- Zn2HgMgTe4 in I-42m, #121: DFT-PBEsol (remark: without LO-TO splitting) top optical phonon 268 cm⁻¹
- AuScS2 in R-3m, #166: AM05 (remark: doubtful) mean electron mass 0.57 electron masses
- Al2Ga2BP5 in R3m, #160: DFT-PBEsol elastic constant C13 49.76 GPa, elastic constant C33 208.4 GPa, elastic constant C44 47.38 GPa, Poisson's ratio (Hill average) 0.261, Vickers hardness (empirical estimate) 8.011 GPa, longitudinal speed of sound in a polycrystal 7.139 km/s
- PdPt7 in Fm-3m, #225: DFT (r2SCAN) volume 15.2 Å³ per atom
- MoLi3O3F3 in R3, #146, at 6 GPa: DFT-PBEsol calculated smallest direct gap 4.227 eV
- 4H-Ge in P63/mmc, -2.4% uniaxial strain along [11-20]: r2SCAN+D3(BJ) calculated smallest direct gap 0.299 eV
- Ga2AlN2As in P3m1: DFT (r2SCAN) (remark: without LO-TO splitting) top optical phonon 711 cm⁻¹
- IrCdRbBr5Cl in P1, #1: HISS bulk modulus 16 GPa
- LaZn2Si2 in P4/mmm, #123: DFT (LDA) density of states within about 0.2 eV of the Fermi level 0.333 states/eV per atom
- Hf2TaSe4Te2 in P3m1: HSEsol+SOC density of states within about 0.2 eV of the Fermi level 0.305 states/eV per atom
- Cu2La6SiGeSe14 in P3, #143, [1-100] axis strained uniaxially by -2.4%: DFT-PBEsol volume 24.4 Å³ per atom
- Si4GeSn3 in Cm: SevenNet-l3i5 (machine-learned potential) lowest optical phonon at the zone centre (negative if imaginary) 73.01 cm⁻¹
- Cu2B2STeSe2 in C2, #5: DFT (r2SCAN) mean distance from Se to its 2 nearest neighbours 2.107 Å, mean distance from Te to its 2 nearest neighbours 2.276 Å
- GaPSe4 in P-42c, #112: rVV10 hole mass (harmonic mean over directions) 0.915 m_e, shear modulus (Hill average) 8.18 GPa, Young's modulus (Hill average) 21.48 GPa, elastic constant C11 52.83 GPa, elastic constant C12 2.81 GPa
- NbTiSb in I4/mmm, #139: vdW-DF3-opt2 calculated band gap 0.00 eV
- HgAlSeI in P3m1: DD-RSH-CAM calculated smallest direct gap 2.454 eV
- MoW4Nb in C2/m, #12, [010] axis strained uniaxially by +1.5%: MACE-MPA-0 (machine-learned potential) volume 16.4 Å³ per atom
- W2HfC3 in P-3m1, #164: BEEF-vdW density of states within about 0.2 eV of the Fermi level 0.462 states/eV per atom
- SnS in Pnma, #62, [001] axis strained uniaxially by +2.4%: MS0 volume 25.3 Å³ per atom [measured: unstrained SnS (Pnma): volume 24.31 Å³/atom (diffraction)]
- Ga2BaSe2Te2 in Cccm, #66: DFT-PBEsol (remark: doubtful) static permittivity 11.9
- Al2InP3 in I-4m2, #119: DFT-PBEsol lowest optical phonon at the zone centre (negative if imaginary) 84.21 cm⁻¹, mean lattice thermal conductivity at 300 K 29.28 W/(m K), lattice thermal conductivity across the c axis at 300 K 34.20 W/(m K), mean lattice thermal conductivity at 300 K with a single isotope of each element 29.34 W/(m K)
- Zn2GeSiP4 in I-42m, #121: HISS+SOC calculated smallest direct gap 1.696 eV
- InPd2Gd in Fm-3m, #225, -1% equibiaxial strain in (001): DFT (r2SCAN) density of states within about 0.2 eV of the Fermi level 0.528 states/eV per atom, mean Fermi velocity 6.560 10⁵ m/s, spin polarisation near the Fermi level 0.91 %, largest spin moment on one atom 7.113 μB, energy relative to the unstrained cell 1.292 meV/atom, mean in-plane stress, positive in tension -1.093 GPa
- SnZnCu2Se3Te in Cm, #8: DFT (r2SCAN) (remark: without LO-TO splitting) top optical phonon 220 cm⁻¹